First-principles data

PBEsol gives Sn2GeSi11C2 (Cm) a calculated energy gap of 0.00 eV.
Measurements on GaN (P63mc) find a band gap of 3.45 eV (hexagonal). HSE06@PBE gives alpha-GaN a calculated energy gap of 3.19 eV.
HSEsol gives a film with its surfaces parallel to the (001) planes of AlTaO4 (≈10-Å-thick layer) a calculated energy gap of 4.48 eV.
HSE06 predicts that a sheet of Al3GaTe2SeS has a calculated energy gap of 2.07 eV.
Experimentally, ZnSnO3 (R-3) has a band gap of 3.7 eV (powder, optical absorption). HSE06@PBE gives ilmenite-type ZnSnO3 a calculated energy gap of 3.24 eV.
RPBE gives the (110) surface of IrNiSi2 (Pmm2, No. 25) (6.7 Å thick film) a calculated energy gap of 0.00 eV.
HSE06@PBE predicts that the (001) surface of CdHfO3 (C2/m, No. 12) (21.2 Å thick film) has a calculated energy gap of 3.97 eV.
Experiment gives bulk ZnS (β, F-43m) a band gap of 3.6 eV (0 K). PBE gives the (110) surface of zinc-blende ZnS (5.8 Å thick film) a calculated energy gap of 2.43 eV.
RPBE predicts that the (100) surface of ordered Ta0.5Nb0.5Te4 (P422, No. 89) (6.5 Å thick film) has a calculated energy gap of 0.00 eV.
HSEsol gives GeO (P4/nmm, No. 129) a calculated energy gap of 1.85 eV.
HSE06 predicts that a freestanding sheet of Sb2STe2 (R3m, No. 160) (1 monolayer) has a calculated energy gap of 1.18 eV.
PBEsol gives PdCoNi (P3m1, No. 156) a calculated energy gap of 0.00 eV.
When CsCl (Pm-3m) is measured, the band gap is 8.3 eV. PW91 gives rock-salt CsCl (Fm-3m, No. 225) a calculated energy gap of 5.07 eV.
PBE+D3(BJ) predicts that a sheet of NaSbSeTe (Pmn21) (1 layer) has a calculated energy gap of 0.45 eV.
HSE06 predicts that a sheet of Ta3CrSe8 has a calculated energy gap of 0.00 eV.
HSE06+D3(BJ)-ATM predicts that the (010) surface of TiVO4 (Pmn21, No. 31) (11.1 Å thick film) has a calculated energy gap of 0.00 eV.
When Ga0.75Al0.25As (alloy, F-43m) is measured, the band gap is 1.81 eV (film, 300 K, direct, reflectivity). PBE gives the (010) surface of ordered Ga0.75Al0.25As (Cm, No. 8) (6.1 Å thick film) a calculated energy gap of 0.36 eV.
HSE03 gives a film with its surfaces parallel to the (010) planes of CaSb2 (~9 Å thick, outermost Ca replaced by Eu) a calculated energy gap of 0.00 eV.
PW91 predicts that the (010) surface of GaAl2P3 (Imm2, No. 44) (17.4 Å thick film) has a calculated energy gap of 1.23 eV.
PBE predicts that Nb2WMo2 (C2/m) has a calculated energy gap of 0.00 eV.
rVV10 gives a film with its surfaces parallel to the (111) planes of Cr (~11 Å thick, outermost Cr replaced by Fe) (remark: doubtful) a calculated energy gap of 0.00 eV.
HSE06 predicts that Cd3Hg3Se2STe3 (Cm) has a calculated energy gap of 0.16 eV.
As measured, bulk Zr2Ir (I4/mcm) has a band gap of 0 eV (a metal, no gap). optB88-vdW gives the (101) surface of Zr2Ir (I4/mcm, No. 140) (4.3 Å thick film) a calculated energy gap of 0.00 eV.
HSE03 gives Mg4CdS5 (I-4m2) a calculated energy gap of 3.59 eV.